First-principles data

We ran HSE06+D3(BJ) on monoclinic ordered GeS₀.₅Te₀.₅Se [#8] and found that its E_form is -0.21 eV atom⁻¹.
We ran LDA on rhombohedral Pb₃HgS₂Se₂ [#160] and found that its softest optical mode frequency at q = 0 (negative if unstable) is 42.72 cm^-1.
When Ni4GaAlSn2 [Pmmm] is calculated with PBEsol (remark: without LO-TO splitting), the maximum zone-center phonon frequency (no LO-TO splitting) is 283 cm^-1.
We ran MACE-MPA-0 (machine-learned potential) on rhombohedral Mo₂N [#166] (at 2 GPa) and found that its cell volume per atom is 11.8 Å3/atom. Experimentally, Mo2N (I41/amd) at ambient pressure has a volume of 11.76 Å³/atom (diffraction).
We ran r2SCAN+rVV10 on monoclinic NiAl₂S₄ [#12] and found that its E_form is -1.09 eV atom⁻¹.
When rhombohedral ordered Mg₀.₂Cd₀.₂Zn₀.₆S [#160] (+2% uniaxial strain along [1-100]) is calculated with r2SCAN, the computed minimum direct band gap is 2.146 eV.
When orthorhombic Ba₂Zn₃ [#71] is calculated with PBEsol, the bulk modulus B_0 is 27 GPa.
We ran PBEsol on trigonal W₂MoGeC₄ [#156] (-0.5% biaxial strain in the (11-20) plane) and found that its DOS near E_F (about ±0.2 eV) is 0.501 states/eV per atom, its E_strain is 0.612 meV/atom and its ⟨σ_∥⟩ (tension positive) is -1.643 GPa.
We ran HSE06 on CsLiPdF6 [P312] and found that its lattice parameter a is 5.305 angstrom, its c is 6.607 angstrom, its D_calc is 3.715 g/cm3 and its average nearest-neighbor distance is 2.043 angstrom.
When BaSiF6 [Fm-3m] is calculated with SevenNet-0 (machine-learned potential), the E_form is -3.45 eV atom⁻¹. As measured, BaSiF6 (R-3m) has a formation enthalpy of -2894 kJ/mol (298 K).
We ran LDA on SrSiAs2 [I-42d] (remark: doubtful: it includes the strain energy of another functional's geometry) and found that its E_form is -0.62 eV atom⁻¹.
We ran r2SCAN on antiperovskite Ca₃AuN (+2.4% uniaxial strain along [001], other dimensions held) and found that its softest optical mode frequency at q = 0 (negative if unstable) is 62.98 cm^-1.
When tetragonal Ba₂MgS₂Br₂ [#139] (-1% biaxial strain in the (100) plane) is calculated with PET-OMat-S (machine-learned potential), the cell volume per atom is 29.7 Å3/atom.
When orthorhombic ordered Cs₀.₅K₀.₅Na₀.₅Li₀.₅Te [#25] is calculated with r2SCAN, the highest Γ-point phonon frequency of the simulation cell is 257.7 cm^-1 and the formation energy referenced to the P4mm phases of CsKNa₂Te₂ and CsKLi₂Te₂ is 18.09 meV/atom.
When tetragonal TiAuAl₂ [#123] is calculated with vdW-DF-cx (remark: without LO-TO splitting), the maximum zone-center phonon frequency (no LO-TO splitting) is 349 cm^-1.
We ran HSE06 on tetragonal MgAg₂SiTe₄ [#121] (-3% biaxial strain in the (100) plane, other dimensions held) (remark: without LO-TO splitting) and found that its maximum zone-center phonon frequency (no LO-TO splitting) is 379 cm^-1.